When SnSi2 [No. 119] ((001)-plane biaxial strain: -2%) is calculated with PBEsol on HSE06 bands with spin–orbit coupling, the orientation-averaged mobility of holes at 300 K is 5712 cm² V⁻¹ s⁻¹ and the average μh in the strain plane at 300 K is 5713 cm² V⁻¹ s⁻¹.
We ran PBEsol on HSE06 bands with spin–orbit coupling on TiSiC2 [No. 160] (-0.5% strain applied along the [0001] axis) and found that its orientation-averaged mobility of holes at 300 K is 56.50 cm² V⁻¹ s⁻¹, its μp (∥ stress, 300 K) is 91.35 cm² V⁻¹ s⁻¹ and its 300 K mobility of holes averaged over directions perpendicular to the stress is 39.08 cm² V⁻¹ s⁻¹.
We ran PBEsol on HSE06 bands with spin–orbit coupling on TiHfS4 [No. 164] ((0001)-plane biaxial strain: +3.6%) and found that its orientation-averaged mobility of holes at 300 K is 25.24 cm² V⁻¹ s⁻¹ and its hole mobility μ⊥ at 300 K (perpendicular to the strain plane) is 49.96 cm² V⁻¹ s⁻¹.
We ran PBEsol on HSE06 bands with spin–orbit coupling on Y3AlN4 [R-3m] (remark: doubtful) and found that its orientation-averaged mobility of holes at 300 K is 218.7 cm² V⁻¹ s⁻¹ and its basal-plane hole mobility at 300 K is 157.9 cm² V⁻¹ s⁻¹.
When herzenbergite (stannous sulfide) ((001)-plane biaxial strain: -1.5%) is calculated with PBEsol on HSE06 bands with spin–orbit coupling (remark: doubtful), the orientation-averaged mobility of holes at 300 K is 26.84 cm² V⁻¹ s⁻¹ and the hole mobility μ⊥ at 300 K (perpendicular to the strain plane) is 37.14 cm² V⁻¹ s⁻¹. Experimentally, unstrained SnS (Pnma) has a hole mobility of 90 cm²/(V s) (295 K).
When w-boron monoarsenide (-3% strain applied along the [0001] axis) is calculated with PBEsol on HSE06 bands with spin–orbit coupling (remark: doubtful), the orientation-averaged mobility of holes at 300 K is 5209 cm² V⁻¹ s⁻¹, the μp (∥ stress, 300 K) is 3347 cm² V⁻¹ s⁻¹ and the 300 K mobility of holes averaged over directions perpendicular to the stress is 6141 cm² V⁻¹ s⁻¹.
We ran PBEsol on HSE06 bands with spin–orbit coupling on wurtsalt ZrZnN2 and found that its orientation-averaged mobility of holes at 300 K is 109.2 cm² V⁻¹ s⁻¹, its basal-plane hole mobility at 300 K is 136.9 cm² V⁻¹ s⁻¹ and its c-axis μp at 300 K is 53.80 cm² V⁻¹ s⁻¹.
When Ga3InN4 [No. 25] (P = 8 GPa) is calculated with PBEsol on HSE06 bands with spin–orbit coupling (remark: doubtful), the orientation-averaged mobility of holes at 300 K is 75.51 cm² V⁻¹ s⁻¹.
We ran PBEsol on HSE06 bands with spin–orbit coupling on PbRhTiLi [No. 216] and found that its orientation-averaged mobility of holes at 300 K is 20.13 cm² V⁻¹ s⁻¹.
We ran PBEsol on HSE06 bands with spin–orbit coupling on cubic indium mononitride (-1% strain applied along the [110] axis) (remark: doubtful) and found that its orientation-averaged mobility of holes at 300 K is 129.8 cm² V⁻¹ s⁻¹, its μp (∥ stress, 300 K) is 225.6 cm² V⁻¹ s⁻¹ and its 300 K mobility of holes averaged over directions perpendicular to the stress is 81.88 cm² V⁻¹ s⁻¹. In the lab, unstrained InN (wurtzite, P63mc) shows a hole mobility of 30 cm²/(V s) (300 K).
When BSe (boron monoselenide) [No. 166] (P = 0.5 GPa) is calculated with PBEsol on HSE06 bands with spin–orbit coupling (remark: doubtful), the orientation-averaged mobility of holes at 300 K is 360.1 cm² V⁻¹ s⁻¹ and the c-axis μp at 300 K is 623.9 cm² V⁻¹ s⁻¹.
When AlGa3N4 [No. 121] (-3% strain applied along the [001] axis) is calculated with PBEsol on HSE06 bands with spin–orbit coupling (remark: doubtful), the orientation-averaged mobility of holes at 300 K is 80.47 cm² V⁻¹ s⁻¹, the μp (∥ stress, 300 K) is 105.0 cm² V⁻¹ s⁻¹ and the 300 K mobility of holes averaged over directions perpendicular to the stress is 68.21 cm² V⁻¹ s⁻¹.
We ran PBEsol on HSE06 bands with spin–orbit coupling on MgScNO [P4/mmm] and found that its orientation-averaged mobility of holes at 300 K is 309.5 cm² V⁻¹ s⁻¹ and its basal-plane hole mobility at 300 K is 444.9 cm² V⁻¹ s⁻¹.